Computed values

Calculations on wurtzite GaAs in No. 186 with PBEsol yield a shear modulus (Hill average) of 41.04 GPa, a Young's modulus (Hill average) of 103.2 GPa, an elastic constant C11 of 131.3 GPa, an elastic constant C12 of 47.24 GPa and an elastic constant C13 of 31.94 GPa. As measured, GaAs (F-43m) has a shear modulus of 46.6 GPa and a Young's modulus of 117 GPa.
Calculations on InGa3N2As2 in Pm with SevenNet-l3i5 (machine-learned potential) yield a shear modulus (Hill average) of 23.62 GPa, a Young's modulus (Hill average) of 63.23 GPa, a Poisson's ratio (Hill average) of 0.339, a Vickers hardness (empirical estimate) of 3.566 GPa, a longitudinal speed of sound in a polycrystal of 4.143 km/s and a transverse speed of sound in a polycrystal of 2.046 km/s.
With rigid-ion Morse (force field), we obtain for orthorhombic ordered Sn0.25Ge0.25Si0.5O2 in No. 47 a shear modulus (Hill average) of 125.9 GPa, a Young's modulus (Hill average) of 327.6 GPa, a Poisson's ratio (Hill average) of 0.301, a longitudinal speed of sound in a polycrystal of 8.999 km/s, a transverse speed of sound in a polycrystal of 4.803 km/s and an elastic Debye temperature of 753.8 K.
Calculations on monoclinic CaSeS in No. 9 with MACE-MPA-0 (machine-learned potential) yield a shear modulus (Hill average) of 11.51 GPa and a Young's modulus (Hill average) of 30.09 GPa.
Calculations on Zn3Cd4SeTe6 in Cm with PET-MAD-S 1.6 (machine-learned potential) yield a shear modulus (Hill average) of 17.25 GPa and a Young's modulus (Hill average) of 45.56 GPa.
With PET-MAD-S 1.6 (machine-learned potential), we obtain for rock-salt HfN in Fm-3m (on the lattice of ScN) a shear modulus (Hill average) of 139.3 GPa, a Young's modulus (Hill average) of 357.1 GPa, an elastic constant C11 of 626.6 GPa, an elastic constant C12 of 95.25 GPa, an elastic constant C44 of 87.66 GPa and a Poisson's ratio (Hill average) of 0.281. As measured, unstrained HfN (Fm-3m) has a shear modulus of 141 GPa (isotropic average), a C11 of 679 GPa (295 K, neutron scattering) and a C44 of 150 GPa (295 K, neutron scattering). As measured, unstrained HfN (cubic, Fm-3m) has a Poisson's ratio of 0.25. As measured, unstrained HfN (rock salt, Fm-3m) has a Young's modulus of 498 GPa (orientation average from single-crystal elastic constants) and a C12 of 119 GPa.
Calculations on tetragonal SrFeSO2 in No. 123 with PET-OMat-S (machine-learned potential) yield a shear modulus (Hill average) of 37.21 GPa, a Young's modulus (Hill average) of 97.34 GPa, an elastic constant C11 of 164.3 GPa, an elastic constant C12 of 104.7 GPa, an elastic constant C13 of 30.92 GPa and an elastic constant C33 of 128.4 GPa.
With PET-OMat-S (machine-learned potential), we obtain for trigonal In3NPAs in No. 156 a shear modulus (Hill average) of 27.23 GPa, a Young's modulus (Hill average) of 71.27 GPa, an elastic constant C11 of 97.72 GPa, an elastic constant C12 of 40.88 GPa, an elastic constant C13 of 39.41 GPa and an elastic constant C33 of 127.5 GPa.
With rVV10, we obtain for WO2 in R3m a shear modulus (Hill average) of 62.72 GPa, a Young's modulus (Hill average) of 158.5 GPa, an elastic constant C11 of 507.3 GPa, an elastic constant C12 of 168.4 GPa and an elastic constant C13 of 15.51 GPa.
Calculations on ilmenite-type MgSnO3 with PBE+D3(BJ) yield a shear modulus (Hill average) of 76.51 GPa, a Young's modulus (Hill average) of 193.9 GPa, an elastic constant C11 of 272.2 GPa, an elastic constant C12 of 109.9 GPa and an elastic constant C13 of 71.79 GPa.
Calculations on YLuPBi in R3m with MACE-MPA-0 (machine-learned potential) yield a shear modulus (Hill average) of 32.47 GPa, a Young's modulus (Hill average) of 83.83 GPa, an elastic constant C11 of 101.9 GPa, an elastic constant C12 of 32.63 GPa, an elastic constant C13 of 61.08 GPa and an elastic constant C33 of 92.99 GPa.
With PET-MAD-S 1.6 (machine-learned potential), we obtain for tetragonal LaSnPt2 in No. 123 a shear modulus (Hill average) of 12.34 GPa, a Young's modulus (Hill average) of 35.58 GPa, an elastic constant C11 of 126.6 GPa, an elastic constant C12 of 99.03 GPa, an elastic constant C13 of 82.65 GPa and an elastic constant C33 of 137.5 GPa.
With GFN1-xTB (tight binding), we obtain for orthorhombic Ga3P2As in No. 44 (fixed In3P2As cell) a shear modulus (Hill average) of 25.96 GPa, a Young's modulus (Hill average) of 59.48 GPa, a Poisson's ratio (Hill average) of 0.145, a longitudinal speed of sound in a polycrystal of 4.201 km/s, a transverse speed of sound in a polycrystal of 2.706 km/s and an elastic Debye temperature of 294.8 K.
Calculations on hexagonal BiSe in No. 194 with GFN1-xTB (tight binding) yield a shear modulus (Hill average) of 39.58 GPa, a Young's modulus (Hill average) of 106.6 GPa, an energy relative to the P-3m1 structure of 146.7 meV/atom, a Poisson's ratio (Hill average) of 0.347, a longitudinal speed of sound in a polycrystal of 4.155 km/s and a transverse speed of sound in a polycrystal of 2.010 km/s.
With PET-OMat-S (machine-learned potential), we obtain for tetragonal WRhCo2 in No. 123 a shear modulus (Hill average) of 135.6 GPa, a Young's modulus (Hill average) of 345.3 GPa, an elastic constant C11 of 386.4 GPa, an elastic constant C12 of 212.5 GPa, an elastic constant C13 of 180.7 GPa and an elastic constant C33 of 368.8 GPa.
With PBE, we obtain for cubic C in No. 227 a shear modulus (Hill average) of 523.0 GPa, a Young's modulus (Hill average) of 1118 GPa, an elastic constant C11 of 1055 GPa, an elastic constant C12 of 120.8 GPa and an elastic constant C44 of 564.1 GPa. Experimentally, C (Fd-3m) has a shear modulus of 540 GPa (diamond, 298 K, polycrystalline average), a Young's modulus of 1200 GPa (diamond, natural diamond), a C11 of 1079 GPa (single crystal, 300 K), a C12 of 125 GPa (diamond, 300 K) and a C44 of 577.6 GPa (295 K, resonant ultrasound spectroscopy).